Computed values

Within HSE06, copper(I) iodide-IV is found to have a computed E_g of 2.97 eV. When CuI (F-43m) is measured, the band gap is 2.95 eV. Al2S6SbY (Pm) was studied in DD-r²SCANH with spin-orbit coupling, where its computed E_g equals 2.35 eV. Zr(SCN)2S (C2/m) was studied in r²SCAN+rVV10, where its computed E_g equals 1.68 eV. NNa3O3 (Amm2) (start: HSE06) was studied in GW (G0W0 from HSE06), where its computed E_g equals 4.34 eV. Within GW (G0W0 from r²SCAN), Ca7Cl2H12 (P-6) is found to have a computed E_g of 6.07 eV. Within HSE06, Cd3I3Sb (Pm) is found to have a computed E_g of 1.59 eV. Within rev-vdW-DF2, Br2OsY2 (R-3m) is found to have a computed E_g of 0.00 eV. Within HSE06, cubic lead hafnate is found to have a computed E_g of 3.51 eV. In the lab, PbHfO3 (perovskite, Pbam) shows a band gap of 3.4 eV (optical measurement). Within r²SCAN+rVV10, Cs3LiAg2Te3 (Pmmn) is found to have a computed E_g of 1.67 eV. Within HSE06, strontium iodate (P-3) is found to have a computed E_g of 5.24 eV. Within HSE06, aluminum oxybromide (P2_1/c) is found to have a computed E_g of 4.81 eV. Al2KNaSe4 (P4/mcc) was studied in r²SCAN+rVV10, where its computed E_g equals 3.37 eV. Within DD-r²SCANH with spin-orbit coupling, BaKNbO4 (Cmc2_1) is found to have a computed E_g of 4.41 eV. CaCeKO6Sb (R3) was studied in HSE06, where its computed E_g equals 4.05 eV. Cs2S2Se3 (Cm) was studied in G0W0 with spin-orbit coupling, where its computed E_g equals 2.27 eV. Within HSE06+D3, AsCaLi (Pnma) is found to have a computed E_g of 1.62 eV.